Calculations on elemental iron in Fm-3m, no. 225 with LDA (remark: doubtful) yield a mean atomic volume of 9.6 Å³ per atom. Experiment gives it a volume of 11.58 Å³/atom (diffraction).

Calculations on wurtzite beryllium monoxide (under uniaxial strain of +3% in the [0001] direction, other dimensions fixed) with SevenNet-l3i5 (machine-learned potential) yield an E(ε) − E(0) of 8.717 meV atom⁻¹ and a σ (uniaxial, tension positive) of 12.96 GPa.

With PBE, we obtain for BaAg2Se2 in P-3m1, no. 164 a heat of formation of -0.88 eV per atom.

With PBE, we obtain for Pb2SnTiO6 in Pmm2, no. 25 (under biaxial strain of -0.8% in the (001) plane) an E(ε) − E(0) of 0.968 meV atom⁻¹ and a mean in-plane stress σ_∥ (positive = tensile) of -1.301 GPa.

Calculations on LaYAl2O6 in P-3m1, no. 164 with PBEsol (remark: doubtful: it includes the strain energy of another functional's geometry) yield a heat of formation of -3.19 eV per atom.

With PBEsol, we obtain for KCrAs2S7 in C2, no. 5 (under biaxial strain of +2.4% in the (001) plane) an electron effective mass m* of 0.36 m0.

With r2SCAN, we obtain for PdSb2 in C2/c (-2.4% biaxial strain in the (001) plane) an E(ε) − E(0) of 11.03 meV atom⁻¹ and a mean in-plane stress σ_∥ (positive = tensile) of -2.864 GPa.

With PBEsol, we obtain for anti-NiAs-type niobium(III) nitride a density of 8.557 g/cm3, an average nearest-neighbor distance ⟨d_NN⟩ of 2.189 Å, a unit-cell edge length a of 2.953 Å, a c-axis length of 5.495 Å and a mean Nb-site bond distance (CN = 6) of 2.189 Å. Measurements on it find a = 2.968, c = 5.549 Å (δ', anti-NiAs type, 298 K). Measurements on NbN (phase not stated) find a density of 8.4 g/cm³ (298 K).

With PBEsol, we obtain for spinel trisilicon tetranitride a computed smallest direct gap of 3.324 eV. Measurements on Si3N4 (Fd-3m) find a band gap of 4.8 eV (cubic spinel, powder, soft X-ray absorption and emission spectroscopy).

With AM05, we obtain for InAlO3 in I4/mcm, no. 140 a mean atomic volume of 10.0 Å³ per atom.

With r2SCAN, we obtain for HfTiNb2N4 in P2/m, no. 10 a heat of formation of -1.59 eV per atom.

With r2SCAN, we obtain for an ultrathin sheet of Ge2SSe a computed smallest direct gap of 1.207 eV.

With PBEsol, we obtain for TaW in Cmmm (-4.5% uniaxial strain along [010]) (remark: without LO-TO splitting) an ω_max(Γ) of 199 cm^-1.

With r²SCAN+rVV10, we obtain for SiIn in F-43m, no. 216 an electronic DOS in a window of about ±0.2 eV centered on the Fermi energy of 0.623 states/eV per atom and a mean magnitude of the group velocity on the Fermi surface of 7.555 10⁵ m/s.

Calculations on TiSn2PtS8 in P2/m, no. 10 (-0.75% strain applied along the [100] axis) with PBE+D3(BJ) yield an electronic DOS in a window of about ±0.4 eV centered on the Fermi energy of 0.164 states/eV per atom, an E(ε) − E(0) of 0.512 meV atom⁻¹ and a σ (uniaxial, tension positive) of -0.938 GPa.

Calculations on LiNbO3-type ZnGeO3 in R3c (+1% biaxial strain in the (10-10) plane) with HSE06@PBE yield a computed smallest direct gap of 2.866 eV.

With PW91+SOC, we obtain for cubic molybdenum monocarbide in Fm-3m, no. 225 an electronic DOS in a window of about ±0.2 eV centered on the Fermi energy of 0.626 states/eV per atom and a mean magnitude of the group velocity on the Fermi surface of 5.988 10⁵ m/s.

With r2SCAN, we obtain for diiron nitride in P-31m, no. 162 an electronic DOS in a window of about ±0.2 eV centered on the Fermi energy of 0.853 states/eV per atom, a spin polarization P close to the Fermi level of -32.52 % and a maximum local spin moment of 2.141 Bohr magnetons. As measured, Fe2N (Pbcn) has an ordered moment of 0.06 μB (for Fe, average moment per Fe).

With PBE, we obtain for Pb6SeS5 in C2/m, no. 12 (under biaxial strain of -0.75% in the (010) plane) a mean atomic volume of 27.3 Å³ per atom.

With PW91, we obtain for double perovskite Ba2CaIrO6 (remark: not the ground state) a computed E_g of 0.00 eV.

With HSE06, we obtain for an ultrathin sheet of ZrSSe (remark: doubtful) an electron affinity χ of 4.96 eV.

With PBEsol, we obtain for AlB3N3P in Cm, no. 8 ((001) plane strained biaxially by +3%, remaining dimensions unchanged) an average nearest-neighbor distance ⟨d_NN⟩ of 1.592 Å, a shortest N–X distance (X in the first shell) of 1.402 Å and a longest N–X distance (X = first-shell neighbor) of 1.611 Å.

With GW (G0W0 from PBE), we obtain for InAlP2 in P-4m2, no. 115 (-1% strain applied along the [110] axis) a computed smallest direct gap of 2.271 eV. As measured, Al0.5In0.5P (alloy, F-43m) has a smallest direct gap of 2.61 eV (film, 6e+17 carriers per cm³, p-type cladding layer in laser structure, photoreflectance).

Calculations on Ga2NP in P-4m2, no. 115 (-2.4% strain applied along the [100] axis) with PBE yield an E(ε) − E(0) of 5.174 meV atom⁻¹ and a σ (uniaxial, tension positive) of -4.405 GPa.